Computed values

[revPBE] ScBiIn2O6 (P-3m1): calculated band gap = 1.30 eV
[MACE-MPA-0 (machine-learned potential)] BCr2Hf4N (P-3m1): bulk modulus B = 98 GPa
[GFN1-xTB (tight binding)] S3SeZr2 (P-6m2) (remark: doubtful: it relaxed to a cell whose proportions differ from the given one's by over 8%): cell volume per atom = 21.7 Å^3/atom
[MACE-MPA-0 (machine-learned potential)] Co6MgSi6 (P6/mmm): stiffness matrix element C44 = 74.69 GPa, Voigt-Reuss-Hill Poisson ratio ν_VRH = 0.282, isotropic aggregate VP = 7.170 km/s, transverse wave speed cT in a polycrystalline solid = 3.950 km/s, Debye temperature from elastic constants = 573.3 K
[GW (G0W0@PBE)] titanium dioxide (TiO2) (P4_2/nmc), constrained to the HfO2 lattice: calculated band gap = 2.85 eV; vs experiment: unstrained TiO2 (phase not stated): band gap 3.0 eV (298 K)
[PBE] beta-NaFeO2-type magnesium silicon nitride: directional harmonic mean hole mass ⟨1/mh*⟩⁻¹ = 1.450 m_0
[LDA] Sb2SeTe2, nanosheet: minimum optical phonon frequency ω_min at the Γ point (imaginary modes negative) = 51.75 1/cm
[LDA] MnFe4B2P (I4/mcm): total magnetic moment per atom = 0.76 μB per atom; vs experiment: MnFe4B2P (alloy, tetragonal Cr5B3 type, I4/mcm): saturation moment per atom 0.9387 μB (5 K, SQUID magnetometry)
[Stillinger-Weber (force field)] Zn5HgSe2Te4 (P3m1): stiffness matrix element C44 = 22.73 GPa, Voigt-Reuss-Hill Poisson ratio ν_VRH = 0.330, isotropic aggregate VP = 3.928 km/s, transverse wave speed cT in a polycrystalline solid = 1.979 km/s, Debye temperature from elastic constants = 219.8 K
[PBE] double perovskite barium magnesium tungstate, uniaxially strained by -3% along [001]: density = 7.114 g/cc, average distance from each atom to its closest neighbor = 2.137 Å, shortest O–neighbor distance in the first coordination shell = 1.929 Å, longest O bond length in the first coordination shell = 2.173 Å, mean transverse normal strain = 0.984 %
[optB88-vdW] BiO3Sc (P6_3/mmc): calculated band gap = 1.57 eV
[rev-vdW-DF2] SnGeBi2Te5 (R3m), +2.4% biaxial strain in the (0001) plane: cell parameter a = 4.456 Å, unit cell dimension c = 53.24 Å, density = 6.787 g/cc, average distance from each atom to its closest neighbor = 3.054 Å, shortest Te–neighbor distance in the first coordination shell = 2.913 Å, longest Te bond length in the first coordination shell = 3.315 Å
[PBE] MgCd3Zn2O6 (P3m1), +1.12% shear strain between [11-20] and [1-100]: average distance from each atom to its closest neighbor = 2.061 Å, shortest Cd–neighbor distance in the first coordination shell = 2.183 Å, longest Cd bond length in the first coordination shell = 2.240 Å
[PBEsol] wurtzite zinc selenide: bulk modulus B = 66 GPa; vs experiment: ZnSe (zincblende, F-43m): bulk modulus 62 GPa (ultrasonic)
[PBE+D3(BJ)] MoS4W (R3m): directional harmonic mean hole mass ⟨1/mh*⟩⁻¹ = 0.658 m_0
[LDA] CNTiV (R3m), uniaxially strained by -1.5% along [0001]: average DOS within approximately ±0.2 eV of the Fermi level = 0.407 states/eV per atom, avg. Fermi velocity vF = 4.524 10⁵ m/s, strain energy = 3.187 meV/atom, longitudinal stress in uniaxial tension (+) or compression (−) = -7.595 GPa
[PBE0@PBE] GaInP2 (Cm), uniaxially strained by -0.75% along [100]: calculated band gap = 2.15 eV; vs experiment: unstrained GaInP2 (phase not stated): band gap 1.8 eV
[PBE] thallium lead iodide (TlPbI3) (Cmcm), under +1.5% shear between [001] and [100]: directional harmonic mean hole mass ⟨1/mh*⟩⁻¹ = 0.811 m_0, strain energy = 0.148 meV/atom, shear stress τ = 0.073 GPa
[LDA] Co8GeSi3 (Pm), without spin polarization: average DOS within approximately ±0.4 eV of the Fermi level = 1.041 states/eV per atom
[HSE06+D3(BJ)] magnesium orthosilicate (Mg2SiO4) (P-3m1), +3% biaxial strain parallel to (10-10), zero out-of-plane strain: calculated minimum direct band gap = 6.104 eV; vs experiment: unstrained Mg2SiO4 (forsterite, Pnma): optical gap 7.5 eV (single crystal, onset of absorption, possibly excitonic, band gap may be higher, optical transmission)
[PBEsol] BCoPd (Fmmm), constrained to the CoNiB lattice: total magnetic moment per atom = 0.13 μB per atom
[PBE] As2Se3, sheet, -1.2% uniaxial strain in its plane, at right angles to a shortest lattice vector: cell parameter a = 3.782 Å, lattice parameter b = 9.591 Å, average distance from each atom to its closest neighbor = 2.520 Å, vertical distance between the top and bottom atoms = 5.823 Å, shortest Se–neighbor distance in the first coordination shell = 2.439 Å, longest Se bond length in the first coordination shell = 2.829 Å
[HSE03] AsGaInP (Pmm2): calculated band gap = 0.98 eV
[rigid-ion Morse (force field)] ZrGeSi2O8 (R3m): cell volume per atom = 21.5 Å^3/atom
[GFN1-xTB (tight binding)] MoNbS4 (R3m): calculated band gap = 0.00 eV
[HSE06@PBE] Cl6InK3 (Fm-3m), P = 1.5 GPa: calculated band gap = 5.34 eV
[LDA] CsIKNO8 (I-4m2) (remark: doubtful: the average over energy may be far from the value at the Fermi level itself, and can even change the other way): average DOS within approximately ±0.4 eV of the Fermi level = 0.632 states/eV per atom
[PBEsol] rutile vanadium dioxide: ΔEf = -2.47 eV/atom; vs experiment: formation enthalpy -713 kJ/mol, or -2.46 eV/atom (tetragonal)
[PBE] YCuZn (Imm2): density = 6.316 g/cc, average distance from each atom to its closest neighbor = 2.690 Å, cell parameter a = 4.390 Å, lattice parameter b = 7.050 Å, unit cell dimension c = 7.401 Å, mean distance d_avg of the 14 nearest atoms from the Y site = 3.163 Å
[r2SCAN+D3(BJ)] TiPt3Se8 (C2/m), +2.4% biaxial strain in the (100) plane, other dimensions held: average distance from each atom to its closest neighbor = 2.539 Å, shortest Ti–neighbor distance in the first coordination shell = 2.595 Å, longest Ti bond length in the first coordination shell = 2.604 Å
[LDA] MgPbS2 (Pmmn): cell volume per atom = 21.5 Å^3/atom
[PBE] ZrSi4Ge5 (R3m): ΔEf = 0.13 eV/atom